Calculated properties

1. AlB2PAs2 in Imm2, at 5 GPa: r2SCAN50 theoretical VBM–CBM gap 3.36 eV
2. barium cobalt gold nitride Ba2CoAuN in #123, at a pressure of 3 GPa: HSE06 hybrid DFT theoretical VBM–CBM gap 0.00 eV
3. Ni-Pt-Al compound NiPtAl2 in #123, +0.8% uniaxial deformation along [001]: HSE06 hybrid DFT theoretical VBM–CBM gap 0.00 eV
4. A15 Mo3Ir: TPSS theoretical VBM–CBM gap 0.00 eV; vs experiment: band gap = 0 eV (a metal, no gap)
5. CS14 in #166, at a pressure of 3 GPa: r2SCAN+D3(BJ) theoretical VBM–CBM gap 2.52 eV
6. FrRbAg2TeSe in C2/m: HSE06 hybrid DFT theoretical VBM–CBM gap 1.09 eV
7. In4GaP4Sb in #44, at a pressure of 6 GPa: HSE06 hybrid DFT theoretical VBM–CBM gap 1.17 eV
8. moncheite (platinum ditelluride): DFT-LDA theoretical VBM–CBM gap 0.00 eV; vs experiment: PtTe2 (1T monolayer, P-3m1): band gap = 0.51 eV (monolayer, film, scanning tunneling spectroscopy)
9. Au-Cu-Al compound Au2CuAl in #65: GGA-PBEsol (remark: doubtful: it relaxed to a cell whose proportions differ from the given one's by over 8%) theoretical VBM–CBM gap 0.00 eV
10. Ba2HFI2 in #115, keeping the Ba2HFBr2 lattice: HSE06 hybrid DFT theoretical VBM–CBM gap 4.35 eV
11. La-Fe-In compound La3FeIn in #99: PBEsol+DMFT theoretical VBM–CBM gap 0.00 eV
12. yttrium aluminum fluoride YAlF6 in #225: HSE06 hybrid DFT theoretical VBM–CBM gap 9.56 eV